[r2SCAN] Pt₄Ni₂CuAgAl₈ (Imm2), +3% biaxial strain in the (001) plane: density of states within about 0.4 eV of the Fermi level = 0.285 states/eV per atom
[SCAN] GaBAsSb (R3m), at 1 GPa (remark: doubtful): mean Fermi velocity = 9.836 10⁵ m/s
[PET-MAD-S 1.6+D3(BJ) (machine-learned potential)] ordered In₀.₅Ga₀.₅Se, nanosheet (remark: without LO-TO splitting): highest zone-center phonon frequency = 271 cm-1
[r2SCAN] zinc-blende GeC (F-43m): formation energy = 0.31 eV/atom
[PET-OMat-S (machine-learned potential)] GePdNi₂Si₄ (Pm): lowest optical phonon at the zone centre (negative if imaginary) = 52.34 cm⁻¹
[PW91] PtNi₃Ge₄ (P4/mmm), at 15 GPa: density of states within about 0.2 eV of the Fermi level = 0.450 states/eV per atom
[PBEsol] Pb₃ZrSn₂O₉ (Pmm2), +0.5% biaxial strain in the (001) plane: calculated smallest direct gap = 2.073 eV
[PBEsol] C15 HfNi2 (Fd-3m) (remark: doubtful): elastic constant C11 = 307.3 GPa, elastic constant C12 = 142.5 GPa, Poisson's ratio (Hill average) = 0.296, longitudinal speed of sound in a polycrystal = 5.111 km/s
[LDA] ordered NaBr₀.₇₅Cl₀.₂₅ (Pm3̄m), +2% biaxial strain in the (001) plane, other dimensions held: hole mass (harmonic mean over directions) = 0.944 m_e, energy relative to the unstrained cell = 3.536 meV/atom, mean in-plane stress, positive in tension = 1.240 GPa
[MACE-MPA-0 (machine-learned potential)] TiMoSi (F4̄3m): lowest optical phonon at the zone centre (negative if imaginary) = 179.8 cm⁻¹
[LAK] CoCu₃Al₄ (P3m1): net magnetic moment = 0.21 μB/atom
[PBE+D3] Na₃As (trisodium arsenide) (Fm3̄m), -1.5% uniaxial strain along [110] (remark: without LO-TO splitting): highest zone-center phonon frequency = 186 cm-1
[PBE] Pt2Si3 (P63/mmc), -0.75% biaxial strain in the (0001) plane: volume = 16.1 Å³/atom
[TPSS] AgIn₂Sn₂ (Fmm2): density of states within about 0.2 eV of the Fermi level = 0.468 states/eV per atom
[PBE] β-zirconium monosilicide (Cmcm), -0.75% biaxial strain in the (010) plane: lattice constant a = 3.747 Å, lattice constant b = 9.989 Å, lattice constant c = 3.737 Å, density = 5.666 g/cm³, mean distance to the nearest neighbour = 2.585 Å, shortest distance from Zr to its first shell of neighbours = 2.729 Å; vs lab value: ZrSi (Cmcm): a = 3.764, b = 9.917, c = 3.748 Å (diffraction, on the paper's own axes); unstrained ZrSi (phase not stated): density 5.65 g/cm³ (X-ray density)
[PET-OMat-S (machine-learned potential)] Si₇C₃ (Imm2), at 4 GPa: volume = 14.0 Å³/atom
[PET-OMat-S (machine-learned potential)] Sc₃GaC (Pm3̄m): longitudinal speed of sound in a polycrystal = 7.232 km/s, transverse speed of sound in a polycrystal = 4.554 km/s, elastic Debye temperature = 569.1 K
[rev-vdW-DF2] Co₂NF (R3m): volume = 11.0 Å³/atom
[PBEsol] FePI (Pmn2₁) (remark: doubtful): lattice constant b = 5.105 Å, shortest distance from I to its first shell of neighbours = 2.571 Å, longest distance from I to its first shell of neighbours = 2.851 Å
[TASK] tetragonal barium titanium oxide, +5.4% shear strain between [110] and [001] (remark: doubtful: the cells may differ in a second way, such as a distortion that only some of them made, so their differences needn't come from the stated change): calculated band gap = 2.92 eV; vs lab value: BaTiO3 (P4mm): band gap 3.3 eV (n-type)
[PBEsol] HfZr₂VN₄ (P4mm), +2% biaxial strain in the (001) plane: net magnetic moment = 0.21 μB/atom
[PBEsol] Zn₆S₅Se (P3m1): volume = 19.7 Å³/atom
[HSE06@PBE] Li₂MgSi₂O₆ (R3̄): calculated smallest direct gap = 5.577 eV
[rigid-ion Morse (force field)] ilmenite magnesium metastannate, +0.75% uniaxial strain along [0001]: volume = 11.5 Å³/atom